According to AM05, palladium monotelluride (PdTe) (#216) has a mean density of states in a window of roughly ±0.2 eV centred on EF of 0.824 states/eV per atom.

At the DFT-PBEsol level, α-magnesium pyrovanadate (#14) (-1% uniaxial strain along [010]) shows an elastic strain energy of 0.493 meV/atom and a tension-positive uniaxial stress of -1.344 GPa.

At the DFT-PBEsol level, Ba2CdSe2F2 (P-4m2) shows an elastic constant C13 of 38.69 GPa, an elastic constant C33 of 61.24 GPa, an elastic constant C44 of 31.41 GPa, an optical transition energy (median) of 5.438 eV, a Poisson's ratio (Hill) of 0.287 and a longitudinal wave velocity of the polycrystalline aggregate of 3.817 km s⁻¹.

At the DFT-r2SCAN level, Pb9Sn2Si5 (#160) (remark: doubtful) shows a mean density of states in a window of roughly ±0.4 eV centred on EF of 0.452 states/eV per atom.

Experiment gives unstrained Y2Mo2O7 (Fd-3m) a volume of 12.17 Å³/atom (diffraction). According to DFT-PBEsol, Y2Mo2O7 (Fd-3m) (+1% biaxial strain in the (001) plane) has a volume of 12.2 Å3/atom.

According to DFT-PBEsol, MnFe3Co3Pt (Pmm2) (+0.8% biaxial strain in the (010) plane) has a volume of 11.7 Å3/atom.

At the DFT-r2SCAN level, Ca2PbBiO6 (R3) shows an optical reflectance for 589 nm light of 16.47 %, a n(193 nm) of 1.923 and an imaginary refractive index (193 nm) of 0.256.

According to DFT-PBEsol, PbCu2O3 (Pmmn) has a D_calc of 7.642 g/cm3, an average nearest-neighbor distance ⟨dNN⟩ of 1.962 angstrom, a lattice constant a of 3.954 angstrom, a b of 11.08 angstrom, a unit-cell edge length c of 3.793 angstrom and an average nearest-neighbor distance at the 8-coordinate Pb site of 2.731 angstrom.

According to SG4, AgCuPdSn (Pmmm) has a lowest optical-branch frequency at the BZ center (negative for an imaginary mode) of 67.94 cm⁻¹.

At the LAK level, Co2LaB2 (#139) (+1.5% uniaxial strain along [001]) shows a mean density of states in a window of roughly ±0.2 eV centred on EF of 0.418 states/eV per atom.

According to PET-OMat-S (machine-learned potential), PtFe7 (#47) (on the lattice of Fe7Ni) has a Voigt–Reuss–Hill shear modulus of 85.02 GPa, an E_Hill of 117.3 GPa, a Poisson's ratio (Hill) of -0.310, a longitudinal wave velocity of the polycrystalline aggregate of 3.607 km s⁻¹, a polycrystalline transverse sound velocity of 2.837 km s⁻¹ and a Debye temperature ΘD from the average sound velocity of 398.2 K.

At the rev-vdW-DF2 level, GeSbTe3 (#11) (+1.5% shear strain between [010] and [100]) shows an elastic strain energy of 0.210 meV/atom and a shear stress τ of 0.157 GPa.